Simulation summary

At the DFT-LDA level, cubic SnTe shows a volume of 30.2 Å³ per atom. In experiments on it, the volume is 31.55 Å³/atom (diffraction).

At the SevenNet-l3i5 (machine-learned potential) level, InGaBAs3 (#156) shows a volume of 22.0 Å³ per atom.

According to PW91, TiNbN2 (#166) has a volume of 10.3 Å³ per atom.

At the PET-OMat-S (machine-learned potential) level, K2TiMoO6 (P4/mmm) (at 10 GPa) shows a volume of 11.7 Å³ per atom.

According to DFT (PBEsol), fluorite MgF2 (#225) has a volume of 10.1 Å³ per atom. In experiments on MgF2 (P42/mnm), the volume is 10.73 Å³/atom (diffraction).

At the r2SCAN meta-GGA level, Cd3Se2Te (#36) (under uniaxial strain of -2.4% in the [100] direction) shows a volume of 30.6 Å³ per atom.

At the MACE-MPA-0 (machine-learned potential) level, alpha-quartz-type GaAsO4 shows a volume of 15.1 Å³ per atom. In the lab, it shows a volume of 13.61 Å³/atom (173 K, diffraction).

According to MACE-MPA-0 (machine-learned potential), In5As4Sb (#8) has a volume of 30.9 Å³ per atom.

According to DFT-LDA, InAlSb2 (P-4m2) (at 4 GPa) has a volume of 28.9 Å³ per atom.

According to optB88-vdW, SnSSe (P21/m) has a volume of 25.5 Å³ per atom.

At the PBE+D3(BJ) level, 1T-PtTe2 shows a volume of 24.1 Å³ per atom. Experiment gives it a volume of 24.43 Å³/atom (diffraction).

According to DFT (PBEsol), HfZr2Ni3Al3 (#38) ((001) in-plane biaxial strain of +2.25%) has a volume of 15.8 Å³ per atom.

According to DFT (PBEsol), Ga2PSb (P-4m2) (+1% biaxial strain in the (001) plane) has a volume of 24.3 Å³ per atom.

According to DFT (PBE), SmNi2As2 (P4/nmm) has a volume of 16.5 Å³ per atom.

According to r2SCAN meta-GGA, CoPdNiSi6 (Imm2) (-1.6% uniaxial strain along [010]) has a volume of 13.6 Å³ per atom.

According to DFT-LDA, Pb2TiHfO6 (#123) has a volume of 12.7 Å³ per atom.

According to r2SCAN meta-GGA, HfNb2TiC4 (C2/m) (-0.5% biaxial strain in the (100) plane) has a volume of 11.2 Å³ per atom.

At the PBE+U level, FeNi2O4 (#227) shows a volume of 10.4 Å³ per atom.

At the MACE-MPA-0 (machine-learned potential) level, Ti2GeO6 (#21) shows a volume of 19.2 Å³ per atom.

At the DFT (PBEsol) level, PbBiInTe4 (#119) shows a volume of 34.2 Å³ per atom.

At the DFT (PBEsol) level, B4N3P (#156) shows a volume of 7.1 Å³ per atom.

According to DFT (PBE), Li2GeTeO6 (#146) has a volume of 9.8 Å³ per atom.

At the DFT (PBE) level, InAl5Sb6 (#157) ((10-10) in-plane biaxial strain of -2.4%) shows a volume of 30.2 Å³ per atom.

At the PBE+U level, LiYCo6O8 (#146) shows a volume of 11.1 Å³ per atom.

According to DFT-LDA, Ga2PCl (#156) has a volume of 24.8 Å³ per atom.

According to LAK, Sr2NCl (#166) has a volume of 23.4 Å³ per atom. In the lab, it shows a volume of 22.81 Å³/atom (diffraction).

According to MACE-MPA-0 (machine-learned potential), Mg2YNbO6 (#9) has a volume of 13.6 Å³ per atom.

At the revPBE level, SnGe4C (#5) shows a volume of 21.9 Å³ per atom.

According to DFT-LDA, trigonal Se (#152) (remark: doubtful: it relaxed to a cell whose proportions differ from the given one's by over 8%) has a volume of 23.0 Å³ per atom. Experiment gives it a volume of 27.26 Å³/atom (diffraction).

At the PET-OMat-S (machine-learned potential) level, LiLaTi2O6 (#121) (pressure: 4.5 GPa) shows a volume of 11.2 Å³ per atom.

According to DFT-LDA, cubic SrTiO3 ((001) in-plane biaxial strain of +1%) has a volume of 11.7 Å³ per atom. When unstrained SrTiO3 (Pm-3m) is measured, the volume is 11.85 Å³/atom (diffraction).

According to PET-MAD-S 1.6+D3(BJ) (machine-learned potential), KCsClI (P4/mmm) (at 2 GPa) has a volume of 40.4 Å³ per atom.